[PBEsol+U] Cd₂Mg₃O₅ in I4/mmm: volume = 11 Å³ per atom
[PBEsol] HfPbSi4N8 in Pm: effective mass of electrons = 0.50 m_0
[LDA] MnS₂ in Pa-3 (remark: doubtful: it includes the strain energy of another functional's geometry): formation energy from the elements = -0.7 eV per atom [experiment: MnS2 (hauserite, Pa-3): formation enthalpy -223.8 kJ/mol, or -0.7732 eV/atom (298.15 K)]
[PBE] BeGa in P-6m2, at 8 GPa: calculated band gap Eg = 0.0 eV
[PET-OMAD-S (machine-learned potential)] AsClMg₂ in R3m, at 2 GPa (remark: without LO-TO splitting): highest-frequency Γ mode without LO–TO splitting = 341 cm^-1
[SevenNet-0 (machine-learned potential)] CdS₅Zn₄ in I-4m2: single-crystal elastic constant C44 = 35.81 GPa, Poisson's ratio (Voigt–Reuss–Hill average) = 0.323, longitudinal sound velocity vl (polycrystalline) = 4.993 km s⁻¹, vt (polycrystal) = 2.552 km s⁻¹, Debye temperature from elastic constants = 306.9 K
[PET-OMat-S (machine-learned potential)] Ta5W2C7 in R-3m, +2.25% biaxial strain in the (0001) plane: E_strain = 17.28 meV atom⁻¹, direction-averaged in-plane stress σip (positive for tension) = 10.98 GPa
[WC] AlGaN₂ in P4/mmm: calculated band gap Eg = 0.9 eV
[PW91] AsPSe₈Y₂ in I-4m2 (remark: doubtful: it includes the strain energy of another functional's geometry): formation energy from the elements = -0.7 eV per atom
[LDA] GeNbS₈SiY in I-4m2: calculated minimum direct band gap = 0.761 eV
[PBEsol] GeO₄Ti in Cmmm, keeping the GeSiO₄ lattice: total (electronic + ionic) dielectric constant = 27
[PET-OMat-S (machine-learned potential)] fcc Ti, +1.6% [110] uniaxial strain: E_strain = 1.196 meV atom⁻¹, uniaxial tensile stress (negative in compression) = 1.374 GPa
[rev-vdW-DF2] BN in P-6m2: single-crystal elastic constant C33 = 36.11 GPa, single-crystal elastic constant C44 = 6.21 GPa
[PBE+D3] P₂PbSi in P3m1, -1.6% (0001) biaxial strain: volume = 25 Å³ per atom
[vdW-DF-cx] Ge₂Ni in Cmce, +2% (001) biaxial strain: electronic DOS in a window of about ±0.4 eV centered on the Fermi energy = 0.389 states/eV per atom, direction-averaged in-plane stress σip (positive for tension) = 4.304 GPa
[LDA] Ca3Ga in Fm-3m: formation energy from the elements = -0.2 eV per atom
[PET-OMat-S+D3(BJ) (machine-learned potential)] β-ClNZr, -4.5% biaxial (0001) strain at constant perpendicular cell length: E_strain = 63.51 meV atom⁻¹, direction-averaged in-plane stress σip (positive for tension) = -14.76 GPa
[SevenNet-l3i5 (machine-learned potential)] NaAlSiO4 in P63: lowest q = 0 optical phonon frequency ν_opt (minus sign if imaginary) = -60.13 cm^-1
[LDA (VWN)] Sn2SSe in Amm2, -1% biaxial strain in the (001) plane (remark: doubtful): calculated minimum direct band gap = 0.828 eV
[HSE06@PBE] LiBaF3 in Pm-3m: calculated minimum direct band gap = 8.789 eV [experiment: optical gap 10.08 eV (single crystal, VUV absorption edge)]
[PBE] Na4LiBr5 in I4/mmm, +1% uniaxial strain along [001]: E_strain = 0.270 meV atom⁻¹, uniaxial tensile stress (negative in compression) = 0.323 GPa
[PBE] CaCdSn2 in P4/mmm, -1.2% biaxial strain in the (001) plane: lowest q = 0 optical phonon frequency ν_opt (minus sign if imaginary) = 56.66 cm^-1
[PBE] SnNb3C2Ge2 in P3m1: formation energy from the elements = 0.4 eV per atom
[MACE-MPA-0 (machine-learned potential)] CrHfN₂ in P4/mmm: shear modulus (VRH average) = 97.17 GPa, Hill-averaged Young's modulus = 254.6 GPa, single-crystal elastic constant C11 = 386.3 GPa, single-crystal elastic constant C12 = 176.6 GPa, single-crystal elastic constant C13 = 112.3 GPa, single-crystal elastic constant C33 = 436.2 GPa